Calculations on NbPS (Immm, No. 71) with DFT-r2SCAN yield a shear modulus of 84.2 GPa, an E of 213 GPa, a Poisson's ratio of 0.26, a theoretical density of 5.28 g/cm³, a bulk modulus of 147 GPa and a universal anisotropy index (5G_V/GR + KV/KR − 6) of 0.44. Measurements on it find a density of 5.29 g/cm³ (powder).

With DFT-r2SCAN, we obtain for Ba2ScAsO6 (Fm-3m, No. 225) a shear modulus of 107 GPa, an E of 262 GPa, a Poisson's ratio of 0.23, a theoretical density of 6.35 g/cm³, a bulk modulus of 162 GPa and a universal anisotropy index (5G_V/GR + KV/KR − 6) of 0.14.

With DFT-r2SCAN, we obtain for Zr2V4Al3N3 (C2/c, No. 15) a shear modulus of 125 GPa, an E of 298 GPa, a Poisson's ratio of 0.19, a theoretical density of 5.48 g/cm³, a bulk modulus of 160 GPa and a universal anisotropy index (5G_V/GR + KV/KR − 6) of 0.05.

Calculations on Pd8GaSi2 (C2/m, No. 12) with DFT-r2SCAN yield a shear modulus of 40.2 GPa, an E of 112 GPa, a Poisson's ratio of 0.39, a theoretical density of 10.1 g/cm³, a bulk modulus of 163 GPa and a universal anisotropy index (5G_V/GR + KV/KR − 6) of 1.3.

Calculations on MnZr4Te8 (C2/m, No. 12) with r2SCAN+rVV10 yield a shear modulus of 29.9 GPa, an E of 72.6 GPa, a Poisson's ratio of 0.21, a theoretical density of 6.45 g/cm³, a bulk modulus of 41.7 GPa and a universal anisotropy index (5G_V/GR + KV/KR − 6) of 0.32.

Calculations on C14 Laves phase DyMg2 (P6_3/mmc, No. 194) with DFT-r2SCAN yield a shear modulus of 25.0 GPa, an E of 63.4 GPa, a Poisson's ratio of 0.27, a theoretical density of 4.54 g/cm³, a bulk modulus of 45.0 GPa and a universal anisotropy index (5G_V/GR + KV/KR − 6) of 0.14.

Calculations on PrAuBi2 (P4/nmm) with r2SCAN+rVV10 yield a shear modulus of 23.9 GPa, an E of 64.2 GPa, a Poisson's ratio of 0.35, a theoretical density of 11.6 g/cm³, a bulk modulus of 69.4 GPa and a universal anisotropy index (5G_V/GR + KV/KR − 6) of 0.62.

Calculations on huntite-type TmAl3(BO3)4 with DFT-r2SCAN yield a shear modulus of 94.7 GPa, an E of 247 GPa, a Poisson's ratio of 0.30, a theoretical density of 4.53 g/cm³, a bulk modulus of 200 GPa and a universal anisotropy index (5G_V/GR + KV/KR − 6) of 0.82.

Calculations on Na3Pt10Si5 (R32) with DFT-r2SCAN yield a shear modulus of 33.8 GPa, an E of 94.3 GPa, a Poisson's ratio of 0.39, a theoretical density of 11.8 g/cm³, a bulk modulus of 141 GPa and a universal anisotropy index (5G_V/GR + KV/KR − 6) of 3.6.

With r2SCAN+rVV10, we obtain for GdZrSb (I4/mmm) a shear modulus of 41.7 GPa, an E of 107 GPa, a Poisson's ratio of 0.29, a theoretical density of 8.02 g/cm³, a bulk modulus of 84.8 GPa and a universal anisotropy index (5G_V/GR + KV/KR − 6) of 0.80.

With DFT-r2SCAN, we obtain for zabuyelite (Li2CO3) a shear modulus of 27.1 GPa, an E of 70.6 GPa, a Poisson's ratio of 0.30, a theoretical density of 2.12 g/cm³, a bulk modulus of 50.3 GPa and a universal anisotropy index (5G_V/GR + KV/KR − 6) of 4.2. As measured, it has a density of 2.11 g/cm³ (273 K) and a bulk modulus of 31.5 GPa (powder, high-pressure neutron diffraction).

With DFT-r2SCAN, we obtain for Zr5O2N (C2/c, No. 15) a shear modulus of 110 GPa, an E of 275 GPa, a Poisson's ratio of 0.25, a theoretical density of 6.94 g/cm³, a bulk modulus of 183 GPa and a universal anisotropy index (5G_V/GR + KV/KR − 6) of 0.03.

With r2SCAN+rVV10, we obtain for Ba5La3S8 (R-3m) a shear modulus of 33.4 GPa, an E of 84.6 GPa, a Poisson's ratio of 0.27, a theoretical density of 4.83 g/cm³, a bulk modulus of 60.3 GPa and a universal anisotropy index (5G_V/GR + KV/KR − 6) of 1.4.

With DFT-r2SCAN, we obtain for BaIn2Ga2 (I4/mmm, No. 139) a shear modulus of 18.6 GPa, an E of 48.9 GPa, a Poisson's ratio of 0.32, a theoretical density of 6.29 g/cm³, a bulk modulus of 44.2 GPa and a universal anisotropy index (5G_V/GR + KV/KR − 6) of 0.52.

With DFT-r2SCAN, we obtain for MnZn2Al (P4/mmm, No. 123) a shear modulus of 66.3 GPa, an E of 164 GPa, a Poisson's ratio of 0.24, a theoretical density of 6.38 g/cm³, a bulk modulus of 104 GPa and a universal anisotropy index (5G_V/GR + KV/KR − 6) of 0.40.

With DFT-r2SCAN, we obtain for CaYCu4Si4 (P4/mmm, No. 123) a shear modulus of 71.1 GPa, an E of 176 GPa, a Poisson's ratio of 0.24, a theoretical density of 5.21 g/cm³, a bulk modulus of 113 GPa and a universal anisotropy index (5G_V/GR + KV/KR − 6) of 0.13.

With DFT-r2SCAN, we obtain for SmIrSb (Pnma, No. 62) a shear modulus of 53.3 GPa, an E of 141 GPa, a Poisson's ratio of 0.32, a theoretical density of 11.7 g/cm³, a bulk modulus of 129 GPa and a universal anisotropy index (5G_V/GR + KV/KR − 6) of 0.34.

Calculations on V4WMo (F-43m, No. 216) with DFT-r2SCAN yield a shear modulus of 91.4 GPa, an E of 243 GPa, a Poisson's ratio of 0.33, a theoretical density of 9.49 g/cm³, a bulk modulus of 237 GPa and a universal anisotropy index (5G_V/GR + KV/KR − 6) of 0.01.

With DFT-r2SCAN, we obtain for Cu2ZrTeSeS (C2/m, No. 12) a shear modulus of 20.6 GPa, an E of 53.5 GPa, a Poisson's ratio of 0.30, a theoretical density of 5.52 g/cm³, a bulk modulus of 38.8 GPa and a universal anisotropy index (5G_V/GR + KV/KR − 6) of 0.87.

With r2SCAN+U, we obtain for Zn3Fe2(SeO3)6 (P21/c) a shear modulus of 27.0 GPa, an E of 69.5 GPa, a Poisson's ratio of 0.28, a theoretical density of 4.44 g/cm³, a bulk modulus of 51.8 GPa and a universal anisotropy index (5G_V/GR + KV/KR − 6) of 0.65. In the lab, Zn3Fe2(SeO3)6 (monoclinic) shows a density of 4.46 g/cm³ (calculated from X-ray cell).

With DFT-r2SCAN, we obtain for MgGaF5 (C222_1, No. 20) a shear modulus of 48.3 GPa, an E of 123 GPa, a Poisson's ratio of 0.27, a theoretical density of 4.09 g/cm³, a bulk modulus of 88.3 GPa and a universal anisotropy index (5G_V/GR + KV/KR − 6) of 0.37.

With DFT-r2SCAN, we obtain for Nb4C2SbAs (P-6m2, No. 187) a shear modulus of 104 GPa, an E of 265 GPa, a Poisson's ratio of 0.27, a theoretical density of 8.12 g/cm³, a bulk modulus of 195 GPa and a universal anisotropy index (5G_V/GR + KV/KR − 6) of 0.22.

With DFT-r2SCAN, we obtain for La3CoWO6S3 (P6_3/m, No. 176) a shear modulus of 58.2 GPa, an E of 149 GPa, a Poisson's ratio of 0.28, a theoretical density of 6.69 g/cm³, a bulk modulus of 115 GPa and a universal anisotropy index (5G_V/GR + KV/KR − 6) of 0.11.

With r2SCAN+rVV10, we obtain for Ti3SbS8 (R-3m, No. 166) a shear modulus of 21.5 GPa, an E of 54.4 GPa, a Poisson's ratio of 0.26, a theoretical density of 3.43 g/cm³, a bulk modulus of 29.0 GPa and a universal anisotropy index (5G_V/GR + KV/KR − 6) of 9.0.